We ran r²SCAN on the manganese molybdenum fluoride Mn3Mo2F12 [R-3] and found that its mean atomic volume is 13.5 A^3/atom.

We ran r²SCAN+rVV10 on Li7AsSe2 [I4/mmm] and found that its mean atomic volume is 16.3 A^3/atom.

When BaAg2SiTe4 [I-42m] is calculated with HSE06, the mean atomic volume is 32.4 A^3/atom.

We ran HSEsol on the potassium lithium magnesium telluride KLiMgTe2 [I-4m2] and found that its mean atomic volume is 30.2 A^3/atom.

When the terbium scandium sulfide Tb3ScS6 [C2/m] is calculated with r²SCAN, the mean atomic volume is 22.1 A^3/atom.

When SrTeO3 [R3m] is calculated with r²SCAN, the mean atomic volume is 18.3 A^3/atom. When SrTeO3 (C2) is measured, the volume is 17.89 Å³/atom (295 K, diffraction).

We ran PBE on AgAlSi2S6 [I-42d] and found that its mean atomic volume is 22.8 A^3/atom.

We ran r²SCAN on the zirconium cobalt boride ZrCo3B2 [P6/mmm] (treated as non-magnetic) and found that its mean atomic volume is 10.2 A^3/atom. In experiments on ZrCo3B2 (P6/mmm), the volume is 10.39 Å³/atom (diffraction).

We ran r²SCAN on the lead niobium selenide PbNbSe3 [Pma2] and found that its mean atomic volume is 26.5 A^3/atom.

When LiSi2B [C2221] is calculated with r²SCAN, the mean atomic volume is 13.1 A^3/atom.

When ReAsBr [F-43m] is calculated with r²SCAN, the mean atomic volume is 21.2 A^3/atom.

We ran r²SCAN+D4 on CuHgSeBr [Pmma] and found that its mean atomic volume is 25.6 A^3/atom. Measurements on it find a volume of 25.45 Å³/atom (diffraction).

We ran r²SCAN on AgBaLaTe3 [Cmcm] and found that its mean atomic volume is 35.0 A^3/atom.

When Na2NiO2 [Cmc21] is calculated with r²SCAN+rVV10, the mean atomic volume is 11.5 A^3/atom. Experiment gives it a volume of 11.84 Å³/atom (diffraction).

When GdPd3 intermetallic [Pm-3m] is calculated with PBE, the mean atomic volume is 17.9 A^3/atom. When it is measured, the volume is 16.98 Å³/atom (diffraction).

When Hf2PbC MAX phase is calculated with r²SCAN, the mean atomic volume is 17.9 A^3/atom.

When the barium thorium antimonide Ba2ThSb4 [R-3m] is calculated with r²SCAN, the mean atomic volume is 37.6 A^3/atom.

We ran r²SCAN on the lithium iron sulfide Li3Fe5S8 [Pm] and found that its mean atomic volume is 20.0 A^3/atom.

When RbOH·H2O [Cmc21] is calculated with r²SCAN+rVV10, the mean atomic volume is 11.5 A^3/atom.

When the barium ruthenium phosphide BaRuP [P4/nmm] is calculated with r²SCAN+rVV10, the mean atomic volume is 26.9 A^3/atom.

When Cs2HgNiBr6 [P-6m2] is calculated with r²SCAN, the mean atomic volume is 33.8 A^3/atom.

When Li7Sn2 intermetallic [Cmmm] is calculated with PBE, the mean atomic volume is 17.8 A^3/atom. In experiments on it, the volume is 17.84 Å³/atom (diffraction).

We ran HSE06 on the strontium magnesium copper phosphide SrMgCu2P2 [P63/mmc] and found that its mean atomic volume is 17.9 A^3/atom.

When TaI4Br [C2/m] is calculated with r²SCAN+D4, the mean atomic volume is 39.0 A^3/atom.

We ran r²SCAN on LuZr2CuGa2 intermetallic [Cmcm] (treated as non-magnetic) and found that its mean atomic volume is 19.5 A^3/atom.

We ran r²SCAN+rVV10 on InSeI [P3m1] and found that its mean atomic volume is 34.4 A^3/atom. When InSeI (I41/a) is measured, the volume is 36.45 Å³/atom (diffraction).

We ran r²SCAN on CsZrVF7 [Cmcm] and found that its mean atomic volume is 15.7 A^3/atom.

When Ba2SiP4 [I-42d] is calculated with LAK, the mean atomic volume is 26.8 A^3/atom.

We ran PBE on LiLa2NTe2 [Ibam] and found that its mean atomic volume is 29.8 A^3/atom.

We ran PBE on MgBeSi2N4 [Pc] and found that its mean atomic volume is 9.7 A^3/atom.

When HoAuCd intermetallic [P-62m] is calculated with r²SCAN, the mean atomic volume is 22.2 A^3/atom.

When LiIrSiO4 [Imma] is calculated with r²SCAN, the mean atomic volume is 10.0 A^3/atom.